DFT results

Crystal  Symmetry  Case  expt.  Method  Remark  Result
intermetallic TcNi  P4/mmm  superlattice with a 1 + 1 repeat  -  WC  -  mean density of states in a window of roughly ±0.4 eV centred on EF 1.199 states/eV per atom; ħω_p (directional average) 7.113 eV; basal-plane Drude plasma energy ħω_p 7.423 eV; ωp ∥ c 6.448 eV; product of resistivity and electron mean free path, averaged over directions 4.682 10⁻¹⁶ Ω m²; bulk resistivity × MFP, basal plane 4.554 10⁻¹⁶ Ω m²
intermetallic CoPtNi  Imm2  -  -  DFT (PBEsol)  -  volume 12.1 Å³ per atom
TaSe2  -  sheet  -  PBE+D3(BJ)  -  electron work function 5.36 eV
InGaP2 (indium gallium phosphide)  Pca21  superlattice with a 2 + 2 repeat  InGaP2 (alloy, F-43m): electron mass = 0.092 m_e (film, optically detected cyclotron resonance)  DFT (PBE)  -  electron effective mass m* 0.07 m_0
In2AlGaSb4 (indium aluminum gallium antimonide)  Pm  superlattice with a 2 + 2 repeat  -  r2SCAN meta-GGA  -  crystallographic density Dx 5.251 g cm⁻³; avg. NN distance rNN 2.709 Å; a 9.010 Å; b 4.499 Å; c 12.69 Å; β angle of the conventional unit cell 90.11 degrees
intermetallic PtAu  Cmmm  superlattice with a 1 + 1 repeat  -  DFT (PBEsol)  -  crystallographic density Dx 20.23 g cm⁻³; avg. NN distance rNN 2.778 Å; a 2.778 Å; b 4.811 Å; c 4.815 Å; average distance d_avg from Au to the 10 nearest atoms 2.778 Å
TiSe2  -  sheet, two layers, parallel, Se over Se  -  PBE+D3(BJ)  -  a 3.444 Å; avg. NN distance rNN 2.565 Å; z_max − z_min of the atomic positions 9.971 Å; center-to-center interlayer distance 6.718 Å
Pb2Sn2S2TeSe  Pm  1 + 1 superlattice  -  optB88-vdW  -  volume 30.2 Å³ per atom
ScSbSe2Te  -  free-standing 2D crystal, 2L, θ = 180°, Te atop Se  -  HSE06 hybrid DFT  doubtful: the gap is so narrow that the bands may be crossed or inverted  theoretical bandgap 0.06 eV
indium(II) sulfide  -  free-standing 2D crystal  -  PBE+D3(BJ)  -  E_vac − E_CBM 4.52 eV
InGaS2 (indium gallium sulfide)  -  free-standing 2D crystal  -  PBE+D3(BJ)  -  a 3.721 Å; avg. NN distance rNN 2.444 Å; z_max − z_min of the atomic positions 4.950 Å
TaS2  -  sheet  -  PBE+D3(BJ)  -  electron work function 5.00 eV
FeCoPt3PdNi2  Pmm2  1 + 1 superlattice  -  DFT (PBEsol)  -  net magnetic moment μ 1.02 μB/atom
Ni4PtGeSi2  Pmm2  2 + 2 superlattice  -  DFT (PBE)  -  crystallographic density Dx 9.283 g cm⁻³; avg. NN distance rNN 2.355 Å; a 2.883 Å; b 13.62 Å; c 5.092 Å; average distance d_avg from Ge to the 10 nearest atoms 2.603 Å
niobium(IV) sulfide  -  free-standing 2D crystal, 2L, θ = 180°, S atop Nb  -  DFT-LDA  -  electron work function 6.30 eV
GeSi2  I41/amd  -  -  PET-OMat-S (machine-learned potential)  -  modulus of rigidity (Hill average) 55.69 GPa; Hill Young's modulus EH 134.3 GPa; C11 159.3 GPa; C12 21.56 GPa; C13 48.09 GPa; C33 130.8 GPa
chalcopyrite zinc germanium diarsenide  -  -  volume = 22.40 Å³/atom (diffraction)  CHGNet 0.3.0 (machine-learned potential)  -  volume 23.8 Å³ per atom
germanium(IV) selenide  -  free-standing 2D crystal, double layer, interlayer rotation 180°, Se over a subsurface Se site  -  PBE+D3(BJ)  -  a 3.589 Å; avg. NN distance rNN 2.568 Å; z_max − z_min of the atomic positions 8.937 Å; center-to-center interlayer distance 5.902 Å
Pd2AsPBr2  P21  -  -  DFT (PBE)  -  volume 22.9 Å³ per atom
tungsten(IV) selenide  -  free-standing 2D crystal, two monolayers stacked with a 180° twist, selenium above selenium  -  rev-vdW-DF2  -  E_vac − E_CBM 3.85 eV
BaSrZrSnO6  Pmmm  superlattice with a 1 + 1 repeat  -  MACE-MPA-0 (machine-learned potential)  -  E_form -2.85 eV per atom
MoWGe2Si2  Cmm2  2 + 2 superlattice  -  DFT (PBEsol)  -  E_form -0.27 eV per atom
hafnium titanate  I-4m2  superlattice with a 1 + 1 repeat  HfTiO4 (orthorhombic, Pbcn): optical gap = 3.42 eV (film, annealed, indirect allowed transition, XPS Hf:Ti 0.38:0.62, optical absorption)  GW (G₀W₀@PBE)  -  theoretical bandgap 4.00 eV
Zn2Cd2S2TeSe  Fmm2  superlattice with a 1 + 1 repeat  -  GLLB-SC  -  reciprocal of the direction-averaged inverse hole effective mass 0.309 m_0